Simulation summary

When triclinic Al<sub>11</sub>Cu<sub>12</sub>TlTe<sub>12</sub>S<sub>12</sub> (P1, #1) is calculated with B3LYP, the mean atomic volume is 24.4 Å³/atom.
We ran r2SCAN+rVV10 on tetragonal GaCuCs<sub>2</sub>As<sub>2</sub> (P4<sub>2</sub>/m, #84) and found that its ΔH<sub>f</sub> is -0.48 eV/atom.
We ran derived from HSE06, and from the study of self-trapping (r2SCAN, with the carrier's self-interaction removed), with any spin-orbit correction on triclinic Hf<sub>15</sub>Ca<sub>16</sub>TeO<sub>48</sub> (P1, #1) and found that its calculated energy gap, corrected for any spin-orbit coupling, minus the depth of the self-trapped hole (STH) state measured from the VBM is 1.72 eV.
We ran r2SCAN+D4 on YCI (C2/m) and found that its calculated band-gap energy is 0.00 eV. In experiments on it, the band gap is 0 eV (a metal, no gap).
We ran RPBE on the orthorhombic Th<sub>2</sub>YGeSi<sub>4</sub>(010) surface (Cmcm, #63) (remark: on (010), next to Ge and Y, at a higher saddle than the lowest, with the bond at 1.90 Å) and found that its N<sub>2</sub> dissociation TS energy (RPBE) is 1.65 eV.
When the monoclinic PtNi<sub>2</sub>Co<sub>3</sub>(001) surface (C2, #5) (slab: large) is calculated with r2SCAN meta-GGA, the O adsorption energy (r2SCAN) is 0.76 eV.
We ran DFT (PBEsol) on hexagonal AgCaP (P6<sub>3</sub>/mmc, #194) and found that its ρ<sub>calc</sub> is 4.91 g/cm3 and its ΔE vs. competing phases is 36 meV atom⁻¹.
We ran r2SCANh on monoclinic SnCu<sub>12</sub>Sr<sub>5</sub>Si<sub>6</sub>Se<sub>24</sub> (C2, #5) and found that its ρ<sub>calc</sub> is 5.00 g/cm3 and its ΔE vs. competing phases is 42 meV atom⁻¹.
When claudetite II (As<sub>2</sub>O<sub>3</sub>) is calculated with r2SCAN meta-GGA, the ρ<sub>calc</sub> is 4.03 g/cm3, the ΔE vs. competing phases is -118 meV atom⁻¹ and the cohesion energy is 4.12 eV/atom. Measurements on As2O3 (P21/c) find a density of 4020 kg/m³ (monoclinic (claudetite II)) and a cohesive energy of 4.1007 eV per atom (claudetite, 0 K).
We ran r2SCAN meta-GGA on Ti7MoN8 (R-3m) and found that its net magnetic moment μ is 0.00 Bohr magnetons per atom.
When orthorhombic HfMg<sub>2</sub>S<sub>4</sub> (Cmmm, #65) is calculated with HSE06 hybrid DFT, the calculated minimum direct energy gap is 2.43 eV and the calculated E<sub>gap</sub> with SO coupling is 2.37 eV.
When monoclinic Mg<sub>5</sub>CsH<sub>11</sub> (P2<sub>1</sub>, #4) is calculated with r2SCAN+rVV10, the G is 18 GPa and the Young's modulus E is 45 GPa.
We ran r2SCAN meta-GGA on V2Mo2O11 (Cc) and found that its ΔH<sub>f</sub> is -2.24 eV/atom.
We ran r2SCAN meta-GGA on CaNdRu2Al2B (I4mm) (remark: 4f levels left out) and found that its calculated band-gap energy is 0.00 eV.
When rhombohedral InLi<sub>3</sub>O<sub>3</sub> (R-3c, #167) is calculated with r2SCAN+rVV10, the G is 56 GPa and the Young's modulus E is 145 GPa.
We ran HSE06 hybrid DFT on Lu3YN4 (P63/mmc) and found that its calculated band-gap energy is 1.56 eV.